* FeSi-type AlPt, at 1.5 GPa: PW91 calculated band gap 0.0 eV [expt.: AlPt (P213) at ambient pressure: band gap = 0 eV (a metal, no gap)]